Computed values

When F3 In1 (space group Pm-3m) (fixed ScF3 cell) is calculated with PBE0, the theoretical E_gap is 7.17 eV. Experiment gives unstrained F3 In1 (R-3c) a band gap of 8.2 eV.

When Ga1 In1 P1 Sb1 (space group Pmm2) (fixed InGaAsSb cell) is calculated with GGA-PBEsol, the bulk modulus K is 44 GPa.

We ran LDA on As3 Ga4 P1 (space group P3m1) and found that its volume per atom is 21.6 A^3/atom.

We ran GGA-PBEsol on hexagonal Co2Ge and found that its electronic density of states near the Fermi level (within about 0.2 eV) is 1.087 states/eV per atom.

We ran GGA-PBEsol on Mo1 N2 W1 (space group P-6m2) and found that its E_form is -0.44 eV atom⁻¹.

We ran r2SCAN+rVV10 on Mg1 O2 Sr1 (space group P4/mmm) and found that its volume per atom is 13.9 A^3/atom.

We ran PBE+D3(BJ)-ATM+SOC on Hf1 N3 Ta1 Zr1 (space group P3m1) and found that its E_form is -1.54 eV atom⁻¹.

We ran GGA-PBEsol on CoFe (space group Cmm2) (+4.5% biaxial strain in the (010) plane, other dimensions held) and found that its density of states at the Fermi energy is 1.080 states/eV per atom, its DOS spin polarization near EF is -66.47 %, its maximum site-projected spin moment is 2.619 μ_B and its ⟨σ∥⟩ (tension positive) is 18.21 GPa. As measured, unstrained Fe0.5Co0.5 (alloy) has an ordered moment of 2.9 μB (for Fe, neutron diffraction).

When Ga2CS (space group P3m1) is calculated with GGA-PBE, the bulk modulus K is 81 GPa.

We ran WC on Si2 Ti1 W1 (space group Pmm2) and found that its electronic density of states near the Fermi level (within about 0.2 eV) is 0.411 states/eV per atom and its ⟨vF⟩ is 5.843 10⁵ m/s.

When Ga1 N1 (space group P6_3/mmc) is calculated with rev-vdW-DF2, the volume per atom is 15.7 A^3/atom. Experiment gives Ga1 N1 (P63mc) a volume of 11.52 Å³/atom (diffraction).

When anti-CdCl2-type Cs2O (under 4 GPa) is calculated with r²SCAN, the ΔV/V0 is -17.59 %.

We ran GGA-PBE on Ti (space group P6/mmm) and found that its volume per atom is 17.2 A^3/atom. Experiment gives Ti (P63/mmc) a volume of 17.64 Å³/atom (diffraction).

We ran GGA-PBE on Hf1 O4 Sn1 (space group P-4m2) (under 15 GPa) and found that its theoretical smallest valence-to-conduction band gap at the same k-point is 2.518 eV.

We ran LDA on Sb4 Se3 Te3 (space group Pm) (ε_[100] = -3%, uniaxial) and found that its volume per atom is 29.4 A^3/atom.

We ran r²SCAN on cubic double perovskite Ba2CaMoO6 and found that its lattice parameter along the a axis is 8.403 Å, its volumetric mass density is 5.673 g/cc and its average nearest-neighbor distance is 2.169 Å. Experiment gives it a = 8.378 Å (cubic rock-salt-ordered double perovskite, 300 K, synchrotron X-ray and TOF neutron powder diffraction).

We ran CHGNet 0.3.0 (machine-learned potential) on Cd2 Mg1 O3 (space group P3m1) and found that its volume per atom is 15.5 A^3/atom.

We ran SevenNet-l3i5 (machine-learned potential) on Mg1 O6 Zn5 (space group Cm) (+0.8% (001) biaxial strain) and found that its volume per atom is 12.5 A^3/atom.

We ran GGA-PBE on W2AuAl5 (space group P4/mmm) (at 15 GPa) and found that its electronic density of states near the Fermi level (within about 0.2 eV) is 0.192 states/eV per atom.

We ran HSE on Cd5 S3 Se2 (space group I-4m2) and found that its theoretical E_gap is 1.86 eV.

We ran GGA-PBEsol on Hg2 Se3 Te3 Zn4 (space group P3m1) and found that its lattice parameter along the a axis is 4.238 Å, its cell length c is 21.02 Å, its volumetric mass density is 6.515 g/cc and its average nearest-neighbor distance is 2.539 Å.

When Mo2 N5 W3 (space group P-6m2) (ε_[11-20] = +1.6%, uniaxial) is calculated with GGA-PBEsol, the theoretical E_gap is 0.00 eV.

When an isolated sheet of Bi1 In1 Se3 (+0.8% in-plane biaxial strain) is calculated with HSE06@PBE (remark: doubtful), the IP is 6.55 eV.

We ran GGA-PBEsol on C2 Si1 Ti3 (space group P6_3/mmc) and found that its lattice parameter along the a axis is 3.043 Å, its cell length c is 17.59 Å, its volumetric mass density is 4.608 g/cc and its average nearest-neighbor distance is 2.191 Å. Measurements on it find a = 3.06, c = 17.67 Å (MAX phase) and a density of 4.51 g/cm³ (theoretical (fully dense)).

When C36 TiCo2 (space group P63/mmc) is calculated with MACE-MPA-0 (machine-learned potential), the volume per atom is 12.5 A^3/atom. In the lab, TiCo2 (Fd-3m) shows a volume of 12.55 Å³/atom (diffraction).

We ran PBE+D3(BJ) on Se (space group C2/m) (under 1 GPa) and found that its volumetric mass density is 6.066 g/cc, its average nearest-neighbor distance is 2.660 Å and its shortest Se nearest-neighbor distance is 2.646 Å. Experiment gives Se (P3121) at ambient pressure a density of 4.809 g/cm³ (299 K).

We ran r²SCAN on an isolated sheet of Bi1 Sb1 Te3 and found that its conduction band minimum below the vacuum level is 4.20 eV.

When Nb2VN3 (space group P-3m1) (at 6 GPa) is calculated with GGA-PBE, the electronic density of states near the Fermi level (within about 0.2 eV) is 0.586 states/eV per atom.

When AuCu3Sn4 (space group Pmma) (+1% biaxial strain in the (001) plane) is calculated with PET-MAD-S 1.6 (machine-learned potential), the strain energy is 1.505 meV per atom and the ⟨σ∥⟩ (tension positive) is 1.203 GPa.

When a sheet of WS2 (+0.5% biaxial strain in its plane) is calculated with GGA-PBE, the IP is 5.72 eV.

When an isolated sheet of Ge1 S4 Sn1 (uniaxial strain of -2% in the sheet plane, transverse to the shortest primitive vector) is calculated with MS2, the IP is 6.80 eV.

When Ge2Bi2Te5 (space group Cm) (-2.4% biaxial strain in the (001) plane) is calculated with GGA-PBEsol, the volume per atom is 30.2 A^3/atom.